Formula & Symmetry & System & Theory & Result & observed \\
\hline
Co$_{3}$Mg$_{2}$Ge & P6$_{3}$/mmc, No. 194 & - & r2SCAN meta-GGA & formation energy -0.14 eV per atom & - \\
TaHfB$_{2}$C & R3m, No. 160 & - & a learned potential, on a structure that the potential relaxed and DFT didn't & volume by a learned potential, on a structure that it relaxed and DFT didn't 10.35 Å³ per atom; formation energy by a learned potential, on a structure that it relaxed and DFT didn't -0.903 eV per atom; energy above rivals by a learned potential, on a structure that it relaxed and DFT didn't 37 meV per atom & - \\
BaNi4O8 & R-3m & - & HSE06 hybrid DFT & theoretical least direct gap 1.68 eV; density 4.73 g/cm³; energy above competing phases 105 meV/atom & - \\
hcp Ni & P63/mmc & - & r2SCAN meta-GGA & bulk modulus 214 GPa & Ni (Fm-3m): bulk modulus 187.6 GPa (0 K) \\
Sc$_{3}$KO$_{5}$ & C2/m, No. 12 & - & r2SCAN+rVV10 & bulk modulus 62 GPa & - \\
Zn$_{2}$RhLi & Fm$\bar{3}$m, No. 225 & - & r2SCAN meta-GGA & bulk modulus 117 GPa & - \\
Sc$_{2}$TaC$_{2}$H$_{2}$ & R$\bar{3}$m, No. 166 & - & r2SCAN meta-GGA & density 6.71 g/cm³; energy above competing phases -39 meV/atom; cohesive energy 5.95 eV/atom; states at Fermi level 0.26 per eV per atom & - \\
TiNiAl2 & P4/mmm & - & r2SCAN+rVV10 & formation energy -0.57 eV per atom & - \\
PaYAs$_{2}$ & P4/nmm, No. 129 & (001) slab, slab: large & RPBE & adsorption energy of H by RPBE 0.78 eV; adsorption energy of CO by RPBE -0.45 eV; adsorption energy of H less that of CO by RPBE 1.23 eV & - \\
TiTaFeCoAs2 & P21/m & (101) surface & r2SCAN meta-GGA & work function 4.15 eV & - \\
sodium nitrate & Pnma, No. 62 & (102) slab & r2SCAN+rVV10 & ionization energy 6.51 eV & - \\
BeMg$_{2}$AsBrCl$_{2}$ & P$\bar{3}$m1, No. 164 & - & G0W0 from r2SCAN (with r2SCAN's spin-orbit coupling added) & theoretical least direct gap by G0W0 with spin-orbit coupling 3.25 eV; theoretical excess of the least direct gap over the band gap by G0W0 with spin-orbit coupling 0.46 eV & - \\